First-principles data

| crystal | space group | case | theory | remark | result | experiment |
|---|---|---|---|---|---|---|
| Cd5SSe4 | R3m | (11-20) surface, 6.5 Å film | RPBE | - | calculated VBM–CBM gap 1.78 eV | - |
| Cd2Zr | I4/mmm | (110) surface plane, 8.8 Å film | PBEsol | - | electronic DOS in a window of about ±0.2 eV centered on the Fermi energy 0.865 states/eV per atom | - |
| SrCaAu4O8 | I-4 | - | PBEsol | - | incompressibility 108 GPa | - |
| Al2NiRu | - | (110)-cut slab, about 10 Å thick, with Ge for the outermost Al | LDA | - | electron work function 4.98 eV | - |
| Sn5SiGe6 | P3m1 | As on the Ge site (site 5 of 6), 5.56% As | LDA | doubtful | net spin magnetic moment per cell 0.000 μ_B; largest on-site spin moment 0.000 μ_B | - |
| ordered PbZr0.5Ti0.5O3 | Amm2 | - | PBEsol | - | unit cell dimension a 4.016 Å; lattice constant b 8.000 Å; c 8.387 Å; calculated density 8.004 g/cm³; mean NN distance 2.035 Å; shortest nearest-neighbor distance 1.769 Å | - |
| scheelite-type TcRbO4 | I4_1/a | (001) surface plane, 9.8 Å film | PBEsol | - | mean NN distance 1.911 Å; extent of the slab's atomic coordinates along the surface normal 8.423 Å; shortest nearest-neighbor distance 1.706 Å | - |
| ordered Hf0.5Ti0.5TaSi4 | Cm | - | MACE-MPA-0 (machine-learned potential) | - | atomic volume 14.9 A^3/atom | - |
| ordered Ta0.8Nb0.2N | P-6m2 | C on the N site (site 2 of 3), 20% C | PBE | - | electronic DOS in a window of about ±0.4 eV centered on the Fermi energy 0.271 states/eV per atom | - |
| ordered Cd0.6Zn0.4S0.6Se0.4 | R3m | (11-20) surface plane, 8.1 Å film | SCAN | - | electron affinity 4.00 eV | - |
| CuAl2-type RhZr2 | - | (101) surface plane, 6.3 Å film | r²SCAN | - | electron work function 3.81 eV | - |
| 2H-Si0.5Ge0.5 | - | - | PET-OMAD-S (machine-learned potential) | - | atomic volume 21.2 A^3/atom | - |
| CsSbP2O8 | P-3 | N on the O site (4-fold site), 4.17% N | r²SCAN | - | unit cell dimension a 4.849 Å; c 9.321 Å; average distance from the impurity site to its closest neighbour 1.582 Å; ΔV/V (per-atom volumes) 0.968 % | - |
| Ni2PdPtSi2 | P3m1 | (11-20) surface plane, 3.9 Å film | r²SCAN | - | electron work function 4.62 eV | - |
| TiOBr | Pmmn | - | r2SCAN+rVV10 | - | unit cell dimension a 3.363 Å; lattice constant b 4.005 Å; c 7.962 Å; calculated density 4.453 g/cm³; mean NN distance 2.193 Å; mean interlayer d-spacing 7.962 Å | a = 3.487, b = 3.787, c = 8.529 Å (diffraction, on the paper's own axes), density = 4.22 g/cm³ (293 K, pycnometry) |
| AlN | - | (10-10) surface plane, 10.8 Å film | BLYP | - | electron affinity 2.43 eV | AlN (P63mc): electron affinity = 1.9 eV |
| TiHfPbCaO6 | Pm | - | HSE06 | - | calculated VBM–CBM gap 4.30 eV | - |
| ordered Ba0.25Sr0.75 | Fm-3m | - | revPBE | - | atomic volume 54.5 A^3/atom | - |
| WAs2 | C2/m | - | WC | - | electronic DOS in a window of about ±0.2 eV centered on the Fermi energy 0.402 states/eV per atom | - |
| ScZr3N4 | Pm-3m | - | PBE | - | electronic DOS in a window of about ±0.4 eV centered on the Fermi energy 0.304 states/eV per atom; energy relative to the composition-weighted average of ScN and ZrN in their Fm-3m forms -21.88 meV/atom | - |
| Sn2Ge7Si3 | P3m1 | In on the Sn site (next to 4 Ge), 16.7% In | PBE | - | unit cell dimension a 4.093 Å; c 20.49 Å; mean distance between the dopant and its 4 nearest neighbours 2.612 Å; ΔV/V (per-atom volumes) -0.184 % | - |
| Bi3Se4 | R-3m | isolated sheet, 1 layer | PBE+D3 | - | electronic DOS in a window of about ±0.2 eV centered on the Fermi energy 0.327 states/eV per atom | - |
| ordered In0.25Ga0.25Al0.5N | I-4 | - | PBE | - | calculated VBM–CBM gap 1.93 eV | - |
| Mg | Fm-3m | (311) surface plane, 5.4 Å film | PBEsol | - | calculated VBM–CBM gap 0.00 eV | bulk Mg (P63/mmc): band gap = 0 eV (a metal, no gap) |